Calculated properties

Formula; Space group; System; Functional; Remark; Result; measured
rhombohedral InBSb2; R3m; -; r²SCAN; -; "theoretical density 5.827 g/cm3; average distance from each atom to its closest neighbor 2.442 Å; unit-cell parameter a 4.148 Å; unit cell dimension c 21.18 Å; average first-shell bond length around the Sb site 2.436 Å"; -
tetragonal Ni2HgSi; P4/mmm; under an applied pressure of 12 GPa; PET-OMat-S (machine-learned potential); without LO-TO splitting; highest phonon wavenumber at q = 0 (without LO–TO splitting) 352 cm-1; -
WMoS2Se2; P3m1; -; rSCAN; -; computed minimum direct band gap 1.514 eV; WMoS2Se2 (alloy, P63/mmc): optical gap 1.74 eV (nanostructure, UV-Vis absorbance)
Mn3Co3Ni2N2; P-4m2; -; PET-OMat-S (machine-learned potential); -; formation energy from the elements -0.11 eV atom⁻¹; -
cubic hafnium dioxide; -; -; GGA-PBE; -; mean atomic volume 10.9 Å³/atom; volume 11.15 Å³/atom (diffraction)
10H-carborundum; P3m1; uniaxial strain ∥ [1-100]: +3.6%; TPSS; -; conduction-band effective mass 0.48 m0; unstrained SiC (α, wurtzite, P63mc): electron mass 0.6 m_e
trigonal Hf2SSe2Te; P3m1; -; GGA-PBEsol; -; computed VBM–CBM gap 0.00 eV; -
InS; Pnma; -; MACE-MPA-0 (machine-learned potential); -; mean atomic volume 23.9 Å³/atom; volume 23.28 Å³/atom (diffraction)
trigonal Mg3Zn2CdSe6; P31m; -; r2SCAN+D4; -; mean atomic volume 25.2 Å³/atom; -
Ag9InSnBi; Amm2; +1.5% uniaxial strain along [100]; MACE-MPA-0 (machine-learned potential); -; mean atomic volume 20.1 Å³/atom; -
hexagonal Mn2PI; P-6m2; -; vdW-DF-cx; not the ground state; magnetization M 1.52 μB per atom; -
monoclinic Ga6AlSb2As5; Cm; -; mBJ; -; hole effective mass (harmonic mean over directions) 0.157 m0; -
tetragonal Cr3AgN; P-4m2; -; GGA-PBE; -; magnetization M 0.00 μB per atom; -
PbTi2SiO8; P3m1; -; PBEsol0; -; computed minimum direct band gap 3.977 eV; -
cubic LiPtIn2; Fm-3m; -; LDA+SOC; -; mean atomic volume 16.8 Å³/atom; -
InGaSe2; -; 2D slab; GGA-PBE; doubtful; ionization potential (IP) 5.98 eV; -